Computed values

Task: estimate the r2SCAN result for AgGa2AsS2 in I-4m2.
Answer: calculated band gap 0.65 eV

Q: What does r2SCAN give for SnCu in Cmcm?
A: The phonon-limited resistivity at 300 K is 8.4 μΩ cm.

Q: What does PBEsol give for V₄GaGe in P4/mmm?
A: The formation energy is -0.30 eV per atom.

Task: estimate the HSE06 result for TaNb₃BiN₃ in Cm.
Answer: volume 14.8 Å³ per atom

Task: estimate the AM05 result for GaAlBP₃ in P3m1.
Answer: hole mass (harmonic mean over directions) 0.277 m_e

Q: What does PET-OMat-S (machine-learned potential) give for ordered Ge₀.₇₅Si₀.₂₅O₂ in Pmmm?
A: The volume is 9.3 Å³ per atom.

Task: estimate the PBEsol+DMFT result for L11 PtPd.
Answer: largest lasting moment of a d shell in the paramagnet 0.099 μB, largest instantaneous moment of a d shell 0.746 μB and mass enhancement of the quasiparticles 1.087

Task: estimate the PBEsol result for ordered SrSe₀.₅Te₀.₅ in R3̄m.
Answer: static dielectric constant 11.7

Task: estimate the HSE12 result for MgAl₃ in Fmmm.
Answer: density of states within about 0.4 eV of the Fermi level 0.320 states/eV per atom

Q: What does r2SCAN+D4 give for In₄AlPAs₄ in Imm2?
A: The electron effective mass is 0.05 electron masses.

Measurements on CuInS2 (chalcopyrite, I-42d) find a bulk modulus of 71.1 GPa.
Q: What does LDA give for CuAu-ordered CuInS₂?
A: The bulk modulus is 84 GPa.

Task: estimate the PBEsol0 result for NaAgLiSb in P63mc (-0.5% biaxial strain in the (0001) plane).
Answer: calculated smallest direct gap 1.007 eV, energy relative to the unstrained cell 0.482 meV/atom and mean in-plane stress, positive in tension -0.478 GPa

Q: What does LDA give for MgZnO2 in P-4m2 (-4.5% biaxial strain in the (001) plane)?
A: The volume is 11.2 Å³ per atom.

Q: What does r2SCAN+D3(BJ) give for Cu₂SiCl₆ in R3?
A: The electron effective mass is 0.59 electron masses.

Q: What does LDA give for half-Heusler TiCoSb (+0.8% biaxial strain in the (001) plane)?
A: The volume is 16.1 Å³ per atom.

Q: What does mBEEF give for Zr₂Si₂TeSe in P4mm (+1% biaxial strain in the (110) plane) (remark: doubtful: it relaxed to a cell whose proportions differ from the given one's by over 8%)?
A: The volume is 23.2 Å³ per atom.

Task: estimate the r2SCAN result for AlN in F-43m (+1.5% uniaxial strain along [001]).
Answer: energy relative to the unstrained cell 1.424 meV/atom and uniaxial stress, positive in tension 3.115 GPa

When PbZrO3 (Pbam) at ambient pressure is measured, the volume is 14.27 Å³/atom (100 K, diffraction).
Task: estimate the r2SCAN+rVV10 result for PbZrO₃ in P2₁/m (at 16 GPa).
Answer: volume 12.4 Å³ per atom

Task: estimate the PET-OMAD-S (machine-learned potential) result for Y₃InO in Pm3̄m.
Answer: shear modulus (Hill average) 50.49 GPa, Young's modulus (Hill average) 126.3 GPa, elastic constant C11 147.3 GPa, elastic constant C12 52.86 GPa, elastic constant C44 52.80 GPa and Poisson's ratio (Hill average) 0.251

Task: estimate the PBEsol result for KBiF₄ in I4₁/amd (remark: without LO-TO splitting).
Answer: highest zone-center phonon 405 cm⁻¹

Task: estimate the vdW-DF3-opt1 result for ReMoS₃Te in P3m1 (at 1.5 GPa).
Answer: density of states within about 0.2 eV of the Fermi level 0.353 states/eV per atom

When unstrained BeS (F-43m) is measured, the band gap is 5.5 eV.
Task: estimate the HSE06 result for BeS in P4₂/mnm (+4.5% biaxial strain in the (001) plane).
Answer: calculated band gap 4.40 eV

Q: What does r2SCAN give for Ca2CdTeO6 in R3?
A: The lattice constant a is 5.672 Å, the lattice constant c is 14.21 Å, the density is 5.236 g/cm³ and the mean distance to the nearest neighbour is 2.039 Å.

Experimentally, Ti2S (Pnnm) has a volume of 14.72 Å³/atom (diffraction).
Task: estimate the r2SCAN-L result for Ti₂S in P3̄m1.
Answer: volume 16.2 Å³ per atom